At the DFT (r2SCAN) level, TiBa2Si2O8 (P4bm, tetragonal) shows a volume of 15 Å³/atom. When TiBa2Si2O8 (P4bm) is measured, the volume is 14.54 Å³/atom (diffraction).